NaB<sub>15</sub> in #74
functional: HSE06
computed smallest direct gap: 0.49 eV

matlockite-type BaClF in P4/nmm
functional: MS2
isotropic shear modulus: 20.0 GPa
Young's modulus of a randomly oriented polycrystal: 52.3 GPa
Poisson's ratio of a randomly oriented polycrystal: 0.309
c<sub>11</sub>: 74.6 GPa
c<sub>12</sub>: 26.2 GPa
c<sub>13</sub>: 36.6 GPa
experiment: C11 = 71.9 GPa (sound velocities), C12 = 28.2 GPa (sound velocities), C13 = 31.9 GPa (sound velocities)

beta-ruthenium tetraphosphide
functional: r²SCAN-L
computed band gap E<sub>g</sub>: 1.18 eV
experiment: band gap = 0.64 eV (h, triclinic, powder, 400 to 550 K, thermal gap, twice the resistivity activation energy, resistivity vs temperature)

huntite-type gadolinium iron borate
functional: r²SCAN0
isotropic shear modulus: 64.8 GPa
Young's modulus of a randomly oriented polycrystal: 175 GPa
Poisson's ratio of a randomly oriented polycrystal: 0.350
c<sub>11</sub>: 364 GPa
c<sub>12</sub>: 203 GPa
c<sub>13</sub>: 119 GPa